Crystal, Space group, Case, Functional, Remark, Result, experiment
calcium scandium germanate, "Ia-3d, no. 230", -, r2SCAN meta-GGA, -, volume per atom 12.2 Å^3/atom, volume = 12.24 Å³/atom (diffraction)
fischesserite (Ag3AuSe2), -, -, HSE06 hybrid DFT, -, calculated band gap 0.82 eV, "band gap = 0.9 eV (powder, diffuse reflectance)"
CuCdBS3, Cc, -, r²SCAN+rVV10, -, volume per atom 17.4 Å^3/atom, -
Bi4TaO4(AsO4)3, "P-4, no. 81", -, r²SCAN+rVV10, -, formation energy per atom -1.72 eV/atom, -
Cs2TlAs3P4, "Cmc21, no. 36", -, DD-r²SCANH with spin-orbit coupling, -, calculated band gap 2.10 eV, -
KF, P63/mmc, -, r2SCAN meta-GGA, -, volume per atom 18.7 Å^3/atom, KF (Fm-3m): volume = 19.11 Å³/atom (diffraction)
Li6Cd5SnSb4, "I-4, no. 82", -, r²SCAN+rVV10, without LO-TO splitting, highest-frequency Γ mode without LO–TO splitting 315 cm^-1, -
PbSn3Te4, "Pm-3m, no. 221", -, r²SCAN+rVV10, -, elastic shear modulus 29 GPa; E 72 GPa, -
(0 0 1)-oriented MoB2O6 surface, "C2, no. 5", -, r2SCAN meta-GGA, perhaps lowered by a distortion, surface energy γ 0.38 J m⁻², -
Au5Si3, "C2, no. 5", -, r2SCAN meta-GGA, -, "√⟨v_F²⟩ 4.62 10⁵ m/s; ωp,a 3.45 eV; b-axis plasma frequency 2.86 eV; plasma frequency ωp along c 1.85 eV", -
In2Ge3SiS2, P3m1, (01-15) surface, r²SCAN+rVV10, perhaps lowered by a distortion, surface energy γ 0.88 J m⁻², -
BaLa4Si3O13, "P21/m, no. 11", -, HSE06 hybrid DFT, -, largest eigenvalue of the HSE06 κl tensor at 300 K 1.61 W/mK, -
FeAl, P4/mmm, "double counting: fixed, kelvin: 600", r²SCAN+DMFT at 600 K with a fixed double counting, -, "magnetic-ion character at the poorer band edge in DMFT, set to 0 if gapless or if a wide band determines the gap 0.00 %", -
SrCu2Ga, "R-3m, no. 166", -, linear response in r²SCAN, -, electron-phonon coupling constant λ (r2SCAN) 0.44, -
rhombohedral GeSe, R3m, -, "HSE06 with spin-orbit coupling where it matters, averaged at 300 K", -, ⟨mh*⟩ (HSE06) 0.27 m_e, -
MnRuSn, "F-43m, no. 216", -, r2SCAN meta-GGA, -, net magnetization 0.00 μB/atom, -